DFT results

Calculations on V5S8 in C2/m (+1.5% biaxial strain in the (100) plane) with MACE-MPA-0 (machine-learned potential) yield an elastic strain energy of 3.170 meV/atom and a half-trace of the in-plane stress tensor (compression negative) of 2.012 GPa.
Calculations on WYO4 in Cmmm (-1.5% equibiaxial strain in (010)) with LDA (remark: doubtful) yield an elastic strain energy of 10.14 meV/atom.
Calculations on Ir2RuTiSi5 in P3m1 with WC yield an electronic density of states near the Fermi level (within about 0.2 eV) of 0.496 states/eV per atom.
Calculations on CuNaSe in Cmme with r2SCAN (remark: doubtful: it relaxed to a cell whose proportions differ from the given one's by over 8%) yield a median optical transition energy E_med of 5.315 eV.
Calculations on Sr2GeTe4 in P21/m with r2SCAN yield a reciprocal of the direction-averaged inverse hole effective mass of 0.374 m_e.
With PBEsol, we obtain for HfBa2GeO6 in P4/mmm (remark: doubtful) an electron effective mass of 0.36 m_e.
With HSE06, we obtain for AlPS2 in P2/c an electronic density of states near the Fermi level (within about 0.2 eV) of 0.147 states/eV per atom.
Calculations on Mn2CuGe in P4/mmm (spins parallel) with LDA yield a highest spin magnetic moment among all atomic sites of 2.391 Bohr magnetons.
With LDA, we obtain for Pt2Ni3TiAl6 in Amm2 (remark: doubtful: the average over energy may be far from the value at the Fermi level itself, and can even change the other way) an electronic density of states near the Fermi level (within about 0.4 eV) of 0.477 states/eV per atom.
Calculations on Ga5In3Se5S3 in P3m1 (1 GPa) with rev-vdW-DF2 yield a reciprocal of the direction-averaged inverse hole effective mass of 0.195 m_e.
With r2SCAN, we obtain for AlPtCoTi in Pmma (+0.75% axial strain in the [010] direction) an electronic density of states near the Fermi level (within about 0.2 eV) of 0.620 states/eV per atom, an elastic strain energy of 0.331 meV/atom and a tension-positive uniaxial stress of 0.916 GPa.
Calculations on AgCaAs in P6_3mc with PBEsol yield an elastic tensor component C44 of 36.79 GPa, a Poisson's ratio (Voigt–Reuss–Hill average) of 0.264, an isotropic aggregate VP of 4.219 km s⁻¹, a transverse elastic wave velocity in the polycrystal of 2.389 km s⁻¹ and a θD from elastic constants of 285.5 K. When AgCaAs (P-62m) is measured, the Debye temperature is 278 K (single crystal, calorimetric, low-temperature Cp/T fit with T^3 and T^5 terms).
Calculations on C2H6Hg in P2_1/c (lattice fixed to that of C2H6Zn) with r2SCAN+D3(BJ) (remark: doubtful) yield an electron effective mass of 0.95 m_e.
With PBEsol, we obtain for IrRhGe4 in P4/mmm an E_form of -0.3 eV per atom.
With PBE0, we obtain for Ba4P2S in Fd-3m a theoretical band gap of 2.5 eV.
With HISS+SOC, we obtain for Zn5Pb3S6Te2 in P3m1 a theoretical band gap of 0.0 eV.
Calculations on spinel Ga2ZnO4 in Fd-3m (+0.8% axial strain in the [001] direction) with GLLB-SC yield an electron effective mass of 0.29 m_e.
Calculations on HgCdTl4Si2S8 in P-42m with evGW0@r2SCAN yield a theoretical lowest direct bandgap of 2.233 eV and a median optical transition energy E_med of 6.148 eV.
With HSE06+D3(BJ), we obtain for C7H5Br2NO2 in P-1 (+1.5% axial strain in the [001] direction) (remark: doubtful) an electron effective mass of 5.38 m_e.
Calculations on Pd7Pb in Fm-3m (on the lattice of Ag7Pb) with LDA yield a Poisson's ratio (Voigt–Reuss–Hill average) of 0.379, an isotropic aggregate VP of 3.216 km s⁻¹, a transverse elastic wave velocity in the polycrystal of 1.420 km s⁻¹ and a θD from elastic constants of 184.9 K.
Calculations on SnS in Pmn21 with GAM (remark: doubtful: it includes the strain energy of another functional's geometry) yield an E_form of -0.3 eV per atom. When SnS (Pnma) is measured, the formation enthalpy is -100 kJ/mol, or -0.5182 eV/atom (298 K).
Calculations on AuAgNa2Te2 in P-6m2 with r2SCAN yield an electronic density of states near the Fermi level (within about 0.2 eV) of 0.026 states/eV per atom, an arithmetic mean of the Voigt and Reuss shear moduli of 11.69 GPa, an isotropic Young's modulus in the Voigt–Reuss–Hill (VRH) scheme of 31.37 GPa, an elastic tensor component C11 of 90.91 GPa, an elastic tensor component C12 of 63.03 GPa and an elastic tensor component C13 of 12.20 GPa.
With PBEsol, we obtain for ZrSrSe3 in Pnma (remark: doubtful: the gap is so narrow that the bands may be inverted) an electron effective mass of 0.42 m_e.
Calculations on TaScO4 in Cmmm with rSCAN yield an average volume per atom of 12 Å³ per atom.